Computed values

DFT (PBEsol) run on monoclinic CaCO3 (space group C2/m) finished: calculated lowest direct band-gap energy E_dir = 4.485 eV
r2SCAN meta-GGA run on orthorhombic AuNb (space group Pmma) (remark: without LO-TO splitting) finished: highest phonon wavenumber at q = 0 (without LO–TO splitting) = 200 1/cm
r2SCAN+D3(BJ) run on chalcopyrite GaAgTe2 finished: average volume per atom = 30.0 Å³/atom [experimental value: volume 29.51 Å³/atom (diffraction)]
PBEsol+D3(BJ) run on rhombohedral GaInN2 (space group R3m), biaxially strained by +2% in the (0001) plane, cell otherwise fixed finished: calculated energy band gap = 0.17 eV [experimental value: In0.5Ga0.5N (alloy, wurtzite, P63mc): band gap 1.75 eV (film, 295 K, optical absorption)]
HISS run on Rb3LaCl6 (space group R-3) finished: incompressibility = 14 GPa
DFT (PBEsol) run on monoclinic Au5Ta (space group C2/m) finished: incompressibility = 181 GPa
DFT (PBEsol) run on rhombohedral ScYP2 (space group R-3m) finished: ΔHf = -1.61 eV per atom
r2SCAN meta-GGA run on CuAlSnSe4 (space group I-4) finished: lattice parameter a = 5.609 Å, c lattice constant = 11.19 Å, ρ = 4.955 g/cc, mean NN distance = 2.434 Å